Computed values

Crystal	Space group	System	Functional	Remark	Result	observed
trigonal PbCd₂SSe₂	P3m1	lattice fixed to that of PbGe₂SSe₂	GGA-PBEsol	-	mean nearest-neighbour distance 2.796 Å; average nearest-neighbor distance at the 6-coordinate Cd site 2.773 Å	-
cubic Ag₃TlZrS₄	P4̄3m	-	RS-DDH	-	computed band gap 3.2 eV	-
PbSrPBr	R3m	+1.5% uniaxial strain along [1-100], other dimensions held	r2SCAN+rVV10	-	hole effective mass (harmonic mean over directions) 0.835 m_0; energy relative to the unstrained structure 1.284 meV atom⁻¹; uniaxial tensile stress (negative in compression) 0.957 GPa	-
triclinic GaB₄As₃PSb	P1	-	GGA-PBEsol	doubtful	conduction-band effective mass 0.30 m_0	-
orthorhombic ZrIrCo	Imma	(010) biaxial strain, ε = -1.5%	r²SCAN	-	volume per atom 15 A^3/atom	-
tetragonal Ba₂AgTl₄Al₃	P4̄m2	-	LDA	-	formation enthalpy -0.3 eV atom⁻¹	-
tetragonal CuIn₃Sb₂S₂	P4̄m2	-	PET-OMAD-S (machine-learned potential)	-	stiffness matrix element C44 24.34 GPa; VRH Poisson's ratio 0.336; polycrystalline longitudinal elastic wave velocity vl 3.780 km s⁻¹; aggregate shear-wave velocity VS 1.877 km s⁻¹; elastic-constant Debye temperature TD 209.1 K	-
orthorhombic indium monosulfide (InS)	Pnnm	ε_[100] = +1.5%, uniaxial	r²SCAN	-	volume per atom 25 A^3/atom	unstrained InS (Pnnm): volume 23.29 Å³/atom (diffraction)
tetragonal Pt₂NiZn	I4/mmm	ferromagnetically ordered	OFR2	-	spin polarisation near the Fermi level -51.62 %; max. atomic spin moment ms 0.844 μB	-
orthorhombic TiNi₃	Pmmn	-	MEAM (force field)	-	elastic-constant Debye temperature TD 470.0 K	-
monoclinic ordered ZrSe₀.₇₅S₀.₂₅	C2	-	GFN1-xTB (tight binding)	-	volume per atom 22 A^3/atom	-
trigonal ordered HfS₁.₂Te₀.₈	P3m1	(0001) biaxial strain, ε = +2.25%	r2SCAN+D3(BJ)	-	strain perpendicular to the (0001) plane -1.230 %	-